{"compound": "zinc telluride(10-10)", "space_group": "P6_3mc", "system": "3.7 Å thick layer", "method": "HSE06@PBE", "ionization potential [eV]": 5.93, "experiment": "ZnTe (phase not stated): ionisation energy 5.76 eV (photothreshold)"}
{"compound": "Cd2Hg3Se2Te3", "space_group": "Cm", "system": "(010) surface, 6.9 Å film", "method": "GGA-PBE", "ionization potential [eV]": 5.21}
{"compound": "KMgSb(100)", "space_group": "P4/nmm", "system": "19.4 Å thick layer", "method": "vdW-DF-cx", "ionization potential [eV]": 3.37}
{"compound": "wurtzite copper monochloride(11-20)", "system": "7.7 Å thick layer", "method": "GGA-PBE", "ionization potential [eV]": 5.10}
{"compound": "t-hafnium(IV) oxide(100)", "system": "7.2 Å thick layer", "method": "optB88-vdW", "ionization potential [eV]": 6.16}
{"compound": "baddeleyite-type TiO2", "space_group": "P21/c", "system": "(001) surface, 5.0 Å film", "method": "GGA-PBE", "ionization potential [eV]": 7.43, "experiment": "TiO2 (P42/mnm): ionisation energy 7.57 eV (single crystal, (001) face, UPS work function plus XPS valence-band edge)"}
{"compound": "zinc-blende ZnS", "space_group": "F-43m", "system": "(110) surface, 3.8 Å film", "method": "PBEsol+D3", "ionization potential [eV]": 6.09, "experiment": "ionisation energy 7.5 eV ((110) face, photoemission)"}
{"compound": "β-trigermanium tetranitride(0001)", "system": "7.7 Å thick layer", "method": "PBE0@PBE", "ionization potential [eV]": 7.13}
{"compound": "ScZnAlO4", "space_group": "R3m", "system": "(11-20) surface, 4.8 Å film", "method": "r²SCAN", "ionization potential [eV]": 5.98}
{"compound": "HScTe3Zn2(11-20)", "space_group": "P-6m2", "system": "9.7 Å thick layer", "method": "r²SCAN", "ionization potential [eV]": 4.99}
{"compound": "ordered In0.5Ga0.5S", "system": "neutral Ga on the In site in a sheet, calculated in a cell of 36 atoms", "method": "HSE", "remark": "doubtful", "ionization potential [eV]": 6.66}
{"compound": "Al2CaPbSi(11-20)", "space_group": "P3m1", "system": "6.5 Å thick layer", "method": "PBE+D3(BJ)", "ionization potential [eV]": 3.93}
{"compound": "MgZnSSe", "space_group": "P3m1", "system": "(11-20) surface, 6.0 Å film", "method": "GGA-PBE", "ionization potential [eV]": 6.09}
{"compound": "zircon-type bismuth vanadium tetraoxide(110)", "system": "10.3 Å thick layer", "method": "HSEsol", "ionization potential [eV]": 8.60}
{"compound": "Al2GeO7Si(010)", "space_group": "Cm", "system": "3.9 Å thick layer", "method": "SCAN", "ionization potential [eV]": 5.98}
{"compound": "ordered InTe0.5Se0.5", "space_group": "C2/m", "system": "2D sheet, 1 ML", "method": "rev-vdW-DF2", "ionization potential [eV]": 5.39}
{"compound": "BiSbTe3", "space_group": "R3m", "system": "2D sheet, 1 ML", "method": "vdW-DF", "ionization potential [eV]": 5.14}
{"compound": "SSeSn", "space_group": "P6_3mc", "system": "2D sheet, 2-layer", "method": "PBE+D3(BJ)", "remark": "doubtful", "ionization potential [eV]": 6.35}
{"compound": "2H-tungsten(IV) telluride", "system": "2D sheet, 1 ML", "method": "SCAN", "ionization potential [eV]": 4.78}
{"compound": "diamond cubic elemental silicon(111)", "space_group": "Fd-3m", "system": "9.4 Å film with H-terminated surfaces", "method": "LDA", "ionization potential [eV]": 4.75}
{"compound": "hafnium(IV) silicate(110)", "space_group": "F-43m", "system": "11.7 Å thick layer", "method": "LDA", "ionization potential [eV]": 5.83}
{"compound": "Bi2InSbTe6", "space_group": "Pm", "system": "2D sheet, 1 ML", "method": "HSE", "remark": "doubtful", "ionization potential [eV]": 5.59}
{"compound": "ZrO2", "system": "(001) film, about 8 Å thick, with Hf for the outermost Zr", "method": "GGA-PBE", "ionization potential [eV]": 5.33}
{"compound": "SiGe", "space_group": "P63/mmc", "system": "(0001) surface, 19.3 Å film, hydrogen-capped", "method": "HSE06@PBE", "ionization potential [eV]": 4.77}
{"compound": "YPO4", "system": "(100) film, about 10 Å thick", "method": "LDA", "ionization potential [eV]": 7.38}
{"compound": "ordered CdS0.4Se0.4Te0.2(100)", "space_group": "Imm2", "system": "6.4 Å thick layer", "method": "rev-vdW-DF2", "ionization potential [eV]": 5.74}
{"compound": "B-type scandium sesquioxide(100)", "system": "4.3 Å thick layer", "method": "GGA-PBEsol", "ionization potential [eV]": 5.82}
{"compound": "Bi2Te3", "space_group": "R-3m", "system": "sheet, 2 layers", "method": "r2SCAN+rVV10", "ionization potential [eV]": 5.30, "experiment": "Bi2Te3 (R-3m): ionisation energy 5.3 eV (photoemission threshold)"}
{"compound": "sodium hexafluorobismuthate(001)", "space_group": "Fm-3m", "system": "13.0 Å thick layer", "method": "GGA-PBEsol", "ionization potential [eV]": 9.90}
{"compound": "boron nitride", "system": "Si replacing B in a sheet, site fraction 1/16", "method": "GGA-PBE", "remark": "doubtful", "ionization potential [eV]": 4.52}
{"compound": "As3Mg2Sn2(11-20)", "space_group": "R3m", "system": "8.1 Å thick layer", "method": "LDA", "ionization potential [eV]": 4.71}
{"compound": "BLiSe2(11-20)", "space_group": "P3m1", "system": "5.3 Å thick layer", "method": "LDA", "ionization potential [eV]": 5.25}